Calculated properties

Mn₅Ga [Cmmm, no. 65] by MACE-MPA-0 (machine-learned potential) (remark: doubtful: it relaxed to a cell whose proportions differ from the given one's by over 8%) => bulk modulus B0 160 GPa
ScMnGe [P4/nmm, no. 129] by DFT (LDA) => bulk modulus B0 123 GPa
TiAu₃ [Pmmn, no. 59] by EAM (force field) => bulk modulus B0 145 GPa
ordered Hg₀.₂Zn₀.₈Se₀.₂Te₀.₈ [Cm, no. 8] by MACE-MPA-0 (machine-learned potential) => bulk modulus B0 44 GPa
ordered Zr₀.₅Ti₁.₅B [P1, no. 1], 46% unlike-species pairs, P1 ordering by PET-OMat-S (machine-learned potential) => bulk modulus B0 134 GPa
ZrVMo₂N₄ [P1̄, no. 2] by PET-OMAD-S (machine-learned potential) => bulk modulus B0 298 GPa
rhombohedral silver antimony telluride by SevenNet-l3i5 (machine-learned potential) => bulk modulus B0 48 GPa [expt.: AgSbTe2 (Fm-3m): bulk modulus = 45 GPa]
Tm3PbSi [Pm-3m] by PET-OMat-S (machine-learned potential) => bulk modulus B0 54 GPa
Ca₇As₃O₂ [I4/mmm, no. 139] by DFT-PBEsol => bulk modulus B0 59 GPa
V₃Fe₂ [P4/mmm, no. 123] by PET-OMat-S (machine-learned potential) => bulk modulus B0 194 GPa
MnGe [Pm-3m] by PET-OMat-S (machine-learned potential) (remark: doubtful: the cell is unstable against strain in DFT) => bulk modulus B0 168 GPa [expt.: MnGe (cubic B20, P213): bulk modulus = 106 GPa (powder, neutron diffraction under pressure)]
Hf5Ga4 [P63/mcm] by MACE-MPA-0 (machine-learned potential) => bulk modulus B0 111 GPa
TaCu₅ [P4/mmm, no. 123] by ADP (force field) => bulk modulus B0 188 GPa
Co₃Ni₂Si₅ [C2/m, no. 12] by MACE-MPA-0 (machine-learned potential) => bulk modulus B0 221 GPa
LaAu [R3̄m, no. 166] by DFT-r2SCAN => bulk modulus B0 59 GPa
Hf₃V₂C₃N₂ [I4/mmm, no. 139] by DFT-r2SCAN => bulk modulus B0 260 GPa
ordered Ga₀.₂Al₀.₈As [I4̄m2, no. 119] by MACE-MPA-0 (machine-learned potential) => bulk modulus B0 81 GPa
Ba5P2OSe [P4/mmm] by DFT-HSE06 => bulk modulus B0 41 GPa
UAgP2 [I4/mmm] by PET-OMat-S (machine-learned potential) => bulk modulus B0 101 GPa
ScPt2Ga [P4/mmm] by MACE-MPA-0 (machine-learned potential) => bulk modulus B0 139 GPa
CsGdSeS [P2/m, no. 10] by SevenNet-l3i5+D3(BJ) (machine-learned potential) => bulk modulus B0 37 GPa
ZrFeRu₄ [F4̄3m, no. 216] by SevenNet-0 (machine-learned potential) => bulk modulus B0 223 GPa
Cd2SnO4 [Pbam] by DFT-PBEsol => bulk modulus B0 150 GPa
ordered Cd₀.₄Hg₀.₂Zn₀.₄Te [I4̄m2, no. 119] by DFT-PBEsol => bulk modulus B0 45 GPa